Formula	Space group	Case	experimental value	Method	Remark	Net moment [μB per atom]
Mn3Ni3SbP2	P-6, #174	-	-	LDA	-	0.89
Fe7Sn4	P-6m2, #187	-	-	PBEsol	-	1.39
MnNBr	P-6m2, #187	-	-	HSE06	not the ground state	1.33
NbCo3	Pm-3m, #221	keeping the NbRu3 lattice	unstrained NbCo3 (C15, Fd-3m): saturation moment per atom 0.128 μB	PBEsol	-	0.44
MnFe2O4	F-43m, #216	-	MnFe2O4 (spinel, Fd-3m): saturation moment per atom 0.654 μB (ceramic, extrapolated to 0 K, fired at 1400 C, same for oxygen pressures 2e-4 to 2e-1 atm)	PBEsol	-	1.11
V3CrO8	Cmmm	+1% biaxial strain in the (001) plane	-	HSE06	-	0.42
CaZrNi10	P6/mmm, #191	-	-	PBE	-	0.24
TiLuO3	P3m1, #156	under 5 GPa pressure	-	PBE	-	0.20
Ca2FeSnO6	P4/mmm, #123	-	-	PBEsol	-	0.34
MnSbO3	C2/c, #15	FM state	-	PBE	-	0.80
HfMoSe4	P2/m	on the lattice of HfVSe4	-	PBE	-	0.06
PtNi	R-3m, #166	-	Ni0.5Pt0.5 (alloy, Fm-3m): saturation moment per atom 0.22 μB (average moment per atom)	WC	-	0.50
ScTaFe2	Fm-3m	on the lattice of TiTaFe2	-	r²SCAN	-	0.00
Hf2WVO8	Cmmm	-	-	LDA	-	0.24
Tl3RuF6	Fm-3m, #225	-	-	PBE	-	0.10
Co3O4	Fd-3m	-	-	r²SCAN	not the ground state	0.43